Calculated properties

Formula, Space group, Case, Theory, Remark, Result, lab value
bcc Fe, Im-3m, -, MEAM (force field), -, longitudinal wave speed cL in a polycrystal 6.051 km/s; transverse acoustic velocity vT in polycrystalline form 3.315 km/s; Debye temperature from elastic constants 484.2 K, "longitudinal speed of sound 5960 m/s (298 K, Armco iron), transverse speed of sound 3.29 km/s (298 K, isotropic medium value), Debye temperature 464 K (α)"
As2Sb2SeTe5, Pm, -, r2SCAN+D3(BJ), doubtful: it includes the strain energy of another functional's geometry, ΔHf -0.05 eV per atom, -
monoclinic ordered Ge0.375Si0.625, "C2/c, #15", -, PW91, doubtful: it includes the strain energy of another functional's geometry, ΔHf 0.02 eV per atom, -
Heusler AgAuZn2, -, -, r2SCAN+D3(BJ), -, bulk modulus B0 133 GPa, -
La2YLuO6, Pm, -0.8% biaxial strain in the (100) plane, PBE, doubtful, harmonic average of the effective mass of holes over crystal directions 6.474 m_0, -
HfZrCN, P3m1, -, optB88-vdW, -, ΔHf -1.47 eV per atom, -
CsRbHfF6, P3m1, +1% uniaxial strain along [11-20], HSE06@PBE, -, calculated Eg^dir 9.196 eV, -
tetragonal Ag2KPS4, "I-42m, #121", +3% biaxial strain in the (100) plane, PBEsol, doubtful, harmonic average of the effective mass of holes over crystal directions 0.665 m_0, -
In3GaAl2N6, Cm, +1.2% biaxial strain in the (001) plane, HSE06@PBE, -, calculated band gap 1.94 eV, -
AsGa, -, -, AM05, -, VRH shear modulus G 43.83 GPa; E_Hill 108.1 GPa; elastic stiffness coefficient c11 108.7 GPa; elastic stiffness coefficient c12 47.07 GPa; elastic stiffness coefficient c44 55.47 GPa, "shear modulus 46.6 GPa, Young's modulus 120 GPa (zincblende), C11 118.8 GPa (single crystal, 300 K), C12 53.8 GPa (zinc blende, 300 K), C44 59.44 GPa (zincblende, single crystal, 298 K, adiabatic)"
zinc-blende SZn, -, -, WC, -, calculated band gap 2.27 eV, "band gap 3.54 eV (sphalerite, 298 K)"
rhombohedral ordered Na0.6Li0.4F, "R-3m, #166", +3% uniaxial strain along [0001], PBEsol, doubtful, harmonic average of the effective mass of holes over crystal directions 2.671 m_0, -